G0W0@r2SCAN, before the exciton predicts that MgPdF6 (R-3, rhombohedral) has a calculated fundamental gap from G0W0 without electron–hole interaction of 5.69 eV.
r2SCAN, with a core hole gives Ac3RhIr2Sn3 (P-62m, hexagonal) (element: Ir) an average Ir 4f7/2 binding energy (core-hole method) of 59.21 eV and a range of Ir 4f7/2 core-level binding energies across sites of 0.00 eV.
r²SCAN gives K2MoAs2 (R-3, rhombohedral) (no spin) a heat of formation of -0.3 eV per atom.
r²SCAN gives Y3Th3H8F13 (R3m, rhombohedral) a heat of formation of -2.9 eV per atom.
r²SCAN predicts that AgScO2 (P63/mmc, hexagonal) has a volume of 14 Å^3/atom.
r²SCAN gives K2Na3(CN2)2(N3) (C2/m, monoclinic) a volume of 15 Å^3/atom.
r2SCAN+rVV10 gives K3Nb2AsSe11 (Cc, monoclinic) a heat of formation of -0.9 eV per atom.
r²SCAN gives K2Th2P3F (R3m, rhombohedral) a volume of 28 Å^3/atom.
r²SCAN predicts that GdGeSbO6 (P312, trigonal) has a heat of formation of -2.3 eV per atom.
Boltzmann transport at a constant relaxation time (r2SCAN's bands fitted to HSE06's, with spin-orbit coupling) predicts that PbTe (P63/mmc, hexagonal) (temperature: 600, bands: hse06, doping: 20) has a S (p-type, 10²⁰ cm⁻³, 600 K, constant τ) of 201 μV/K, a hole conductivity effective mass m*c (p = 10²⁰ cm⁻³, T = 600 K) of 0.39 m0, a complexity factor Nv*K* at a hole doping level of 10²⁰ cm⁻³ and T = 600 K of 4.3, a (S²σ)_max for hole doping (CRTA, τ = 10 fs, T = 600 K) of 74.4 μW/(cm K²), a maximum p-type power factor along the best axis at 600 K (τ = 10 fs) of 184.2 μW/(cm K²) and a best-to-worst-axis S²σ ratio at 600 K, at the hole concentration that maximizes the best-axis S²σ of 7.6.
r²SCAN gives BiWO3 (Pm-3m, cubic) a current spin polarisation (positive for majority spin) of 0.0 %, a lowest plasma frequency ωp along any direction of 4.76 eV, a maximum directional plasma frequency ωp,max of 4.76 eV, a ρ × λ of 10.2 10⁻¹⁶ Ω m², a best-axis ρλ product of 10.2 10⁻¹⁶ Ω m² and a ρλ along the worst axis of 10.2 10⁻¹⁶ Ω m².
r²SCAN gives LaSnH (Cmcm, orthorhombic) a maximum phonon frequency ω_max at the Gamma point (no NAC) of 794 1/cm, a lowest optical phonon frequency of 55 1/cm and a vibrational frequency of hydrogen moving in phase with its own copies of 708 1/cm.
HSE06 predicts that HgZrF6 (R-3, rhombohedral) has a calculated E_gap of 5.8 eV.
r2SCAN+rVV10 predicts that LiLaO2 (P4/nmm) has a heat of formation of -2.9 eV per atom.
r²SCAN gives Ba(IO3)2 (Cm) a volume of 20 Å^3/atom.
r²SCAN predicts that KSnAs3O6 (R3, rhombohedral) has an effective mass of electrons of 1.22 m0.
HSE06 gives BiOAt (R-3m, rhombohedral) a calculated E_gap of 1.7 eV.
Measurements on InAs (F-43m) find a formation enthalpy of -59.99 kJ/mol (298 K, tin solution calorimetry). r2SCAN+rVV10 predicts that wurtzite InAs (P63mc) has a heat of formation of -0.4 eV per atom.
a learned potential, harmonic, on a structure that the potential relaxed and DFT didn't gives Na2ZnSiS4 (Pc, monoclinic) a frequency of the softest zone-centre optic mode with a machine-learning interatomic potential (negative when imaginary) of 64 1/cm, a maximum phonon frequency at Γ from a machine-learned interatomic potential (no NAC) of 569 1/cm, a lowest vibrational wavenumber among modes that double the unit cell (machine-learned force field, negative when imaginary) of -29 1/cm, a most negative phonon frequency (MLIP, 0 if no imaginary modes) of -29 1/cm and a MLIP maximum phonon frequency of 584 1/cm.
r2SCAN+rVV10 predicts that Tl2BiIBr4 (Pnma) has a magnetic moment of 0.0 μB/atom.
G0W0@r2SCAN predicts that Ge3As2S3 (Pmn21, orthorhombic) (start: r²SCAN) has a smallest direct energy gap from single-shot GW with r²SCAN orbitals and eigenvalues of 1.39 eV and an energy of the minimum direct gap above Eg in r²SCAN-based G₀W₀ of 0.16 eV.
r²SCAN predicts that MgBeC (P4/nmm, tetragonal) has a heat of formation of 0.0 eV per atom.
GGA-PBEsol gives CsYHg2Cd2 (P-3m1, trigonal) a ρ(300 K) for 8 nm × 8 nm wire of 68.3 micro-ohm cm.
r2SCAN+D4 predicts that Ho(IO3)3 (R-3, rhombohedral) has a volume of 16 Å^3/atom.